Calculated properties

TiSi2C3 (I-4m2) by DFT-LDA (remark: without LO-TO splitting) => top optical phonon 835 cm⁻¹
AuTe2I (Pmma), +3% biaxial strain in the (010) plane by PBE+D3 (remark: doubtful) => density of states within about 0.2 eV of the Fermi level 0.133 states/eV per atom
Ga5BAs6 (P3m1) by GGA-PBEsol => lattice constant a 3.927 Å, lattice constant c 19.30 Å, density 5.213 g/cm³, mean distance to the nearest neighbour 2.362 Å, shortest distance from B to its first shell of neighbours 2.065 Å, longest distance from B to its first shell of neighbours 2.065 Å
AuCu7O4 (C2/m) by PBE+D4 (remark: doubtful: it includes the strain energy of another functional's geometry) => energy of formation -0.25 eV per atom
Sc5In2N7 (C2/m), -0.75% biaxial strain in the (001) plane by r2SCAN meta-GGA => lattice constant a 13.95 Å, lattice constant b 3.207 Å, lattice constant c 7.874 Å, density 5.603 g/cm³, mean distance to the nearest neighbour 2.240 Å, shortest distance from N to its first shell of neighbours 2.223 Å
copper indium diselenide, ultrathin sheet, on the lattice of CuInTe2 by HSEsol => electron affinity 4.49 eV
FeP2S4 (Pnma), at 3 GPa by PET-OMAD-S (machine-learned potential) => volume 15.4 Å³ per atom
MnNiP (P-62m), -1.6% biaxial strain in the (11-20) plane by GGA-PBEsol => density of states within about 0.2 eV of the Fermi level 0.632 states/eV per atom, spin polarisation near the Fermi level -65.32 %, largest spin moment on one atom 2.233 μB, energy relative to the unstrained cell 6.038 meV/atom, mean in-plane stress, positive in tension -5.316 GPa
MoCrN (P4/nmm) by MACE-MPA-0 (machine-learned potential) => lowest optical phonon at the zone centre (negative if imaginary) 98.12 cm⁻¹
HfSeTe, ultrathin sheet by HSEsol => ionization potential 5.07 eV
ordered Zr0.5Ti0.5Te2, ultrathin sheet, -1.2% biaxial strain in its plane by r²SCAN+D3(BJ)-ATM => energy relative to the unstrained cell 2.658 meV/atom, mean in-plane stress, positive in tension -0.841 N/m
Mg2CdZnO4 (P3m1), +2% biaxial strain in the (11-20) plane by WC => computed smallest direct gap 0.790 eV
CuAl3 (C2/m) by LAK => volume 14.9 Å³ per atom
Mn6IrPt (P-6m2), +1% biaxial strain in the (0001) plane by GGA-PBE => volume 12.0 Å³ per atom
PbSi5C6 (P3m1), +0.8% biaxial strain in the (10-10) plane by GGA-PBEsol => volume 11.6 Å³ per atom
bismuth trisulfide, ultrathin sheet, on the lattice of Bi2Se3 by DFT-LDA => electron affinity 5.89 eV
LuGaYN3 (Imm2) by RPBE => mean electron mass 0.34 electron masses
Al3B5C (Amm2), -3% biaxial strain in the (001) plane by GGA-PBE => lattice constant a 3.398 Å, lattice constant b 2.842 Å, lattice constant c 15.38 Å, density 3.287 g/cm³, mean distance to the nearest neighbour 1.887 Å, shortest distance from Al to its first shell of neighbours 2.331 Å
AgCuAl2 (P-6m2), +1% biaxial strain in the (10-10) plane by GGA-PBEsol => volume 14.9 Å³ per atom
CrMnSe2 (P-3m1), at 5 GPa by GGA-PBE (remark: not the ground state) => net moment 1.79 μB per atom
β-bismuth monoiodide, +3% uniaxial strain along [100] by PBE+D3(BJ) => volume 40.1 Å³ per atom [measured: unstrained BiI (C2/m): volume = 39.78 Å³/atom (diffraction)]
HfSn3S2Se6 (P3m1), +1.6% biaxial strain in the (0001) plane by SevenNet-l3i5+D3(BJ) (machine-learned potential) => energy relative to the unstrained cell 4.421 meV/atom, mean in-plane stress, positive in tension 1.728 GPa
ScInSi2O7 (C2/c) by MACE-MPA-0 (machine-learned potential) => transverse speed of sound in a polycrystal 4.004 km/s, elastic Debye temperature 579.6 K
In4P2AsSb (Cm) by PET-OMat-S (machine-learned potential) => volume 29.6 Å³ per atom